When Cu2In2TiS4 [P42/mcm] is calculated with r2SCAN+rVV10, the volume is 21.4 Å³ per atom.
We ran DFT (r2SCAN) on Na3Li2SrNbNiAs4 [P1] and found that its volume is 21.0 Å³ per atom.
When ordered Ta₀.₇₅Nb₀.₂₅S₂ [Imm2, no. 44] is calculated with vdW-DF-cx, the volume is 18.7 Å³ per atom.
We ran DFT (r2SCAN) on LaCa₃O₄ [R3̄m, no. 166] and found that its volume is 14.6 Å³ per atom.
We ran DFT (r2SCAN) on OsBeGe [P3112] and found that its volume is 12.2 Å³ per atom.
We ran DFT (r2SCAN) on ScRbF₃ [R3̄m, no. 166] and found that its volume is 16.1 Å³ per atom.
We ran r2SCAN+rVV10 on BaGe₂Te₅ [Fd3̄m, no. 227] and found that its volume is 37.3 Å³ per atom.
We ran DFT (r2SCAN) on HgZnSiO4 [I-4] and found that its volume is 14.1 Å³ per atom.
When calcite calcium carbonate is calculated with DFT (r2SCAN), the volume is 12.3 Å³ per atom. Experimentally, it has a volume of 12.24 Å³/atom (diffraction).
When wurtzite-stannite copper zinc germanium sulfide is calculated with hybrid DFT (HSE06), the volume is 18.9 Å³ per atom.
When Cs4Fe3AuAl3H18 [P2/m] is calculated with r2SCAN+rVV10, the volume is 16.4 Å³ per atom.
We ran DFT (r2SCAN) on Ti₂NiZn₃O₉ [P3c1, no. 158] and found that its volume is 9.8 Å³ per atom.
We ran DFT (r2SCAN) on AgCs₄Br₂Cl [P4/mmm, no. 123] and found that its volume is 48.8 Å³ per atom.
When Ir₂GeSiP₂ [Pm, no. 6] is calculated with hybrid DFT (HSE06), the volume is 15.3 Å³ per atom.
When Sc6SeO12 [R-3] is calculated with hybrid DFT (HSE06), the volume is 10.9 Å³ per atom.
We ran DFT (r2SCAN) on Al₅ScN₅ [P3m1, no. 156] and found that its volume is 11.8 Å³ per atom.
When rhombohedral potassium iodate [R3m, no. 160] is calculated with DFT (r2SCAN), the volume is 17.9 Å³ per atom. In experiments on KIO3 (P1), the volume is 17.76 Å³/atom (diffraction).
We ran r2SCAN+rVV10 on Ag2Te3 [R-3m] and found that its volume is 25.4 Å³ per atom.
When SnPb₃ [Pm3̄m, no. 221] is calculated with r2SCAN+rVV10, the volume is 29.7 Å³ per atom.
When TiMnBi₂O₆ [P1, no. 1] is calculated with r2SCAN+U, the volume is 14.4 Å³ per atom.
We ran DFT (r2SCAN) on In₂CsSbAs [I4mm, no. 107] and found that its volume is 35.5 Å³ per atom.
When LiVS₂ (lithium vanadium disulfide) [P6₃/mmc, no. 194] is calculated with r2SCAN+rVV10, the volume is 14.7 Å³ per atom. Experimentally, LiVS2 (P-3m1) has a volume of 15.19 Å³/atom (diffraction).
We ran hybrid DFT (HSE06) on WZnN₂ [P6₃/mmc, no. 194] and found that its volume is 11.4 Å³ per atom.
When PbPt2Al4O11 [P63mc] is calculated with DFT (r2SCAN), the volume is 10.3 Å³ per atom.
We ran DFT (r2SCAN) on TiAcO₃ [I4/mcm, no. 140] and found that its volume is 12.8 Å³ per atom.
When C6Cl6 [P21/c] is calculated with HSE06+D3, the volume is 18.6 Å³ per atom.
When PtZnTeO₆ [P4₂nm, no. 102] is calculated with hybrid DFT (HSE06), the volume is 10.9 Å³ per atom.
We ran hybrid DFT (HSE06) on AgCdTiNbO6 [R3] and found that its volume is 11.8 Å³ per atom.
We ran DFT-LDA on GaV4N3 [P63/mmc] and found that its volume is 9.4 Å³ per atom.
When ordered Ga₀.₅Al₀.₅P [P6₃mc, no. 186] is calculated with DFT (r2SCAN), the volume is 20.4 Å³ per atom.
When orthorhombic calcium zirconate [Pnma, no. 62] is calculated with DFT (r2SCAN), the volume is 12.9 Å³ per atom. As measured, it has a volume of 12.87 Å³/atom (diffraction).
When TiSi39C40 [Pm] is calculated with hybrid DFT (HSE06), the volume is 10.3 Å³ per atom.